Computed values

At the HSE06 level, In4AlP5 in I-4 shows a calculated Eg^dir of 1.869 eV. When Al0.2In0.8P (P63mc) is measured, the band gap is 1.8 eV (nanostructure, 300 K, broad cathodoluminescence peak assigned to the shell).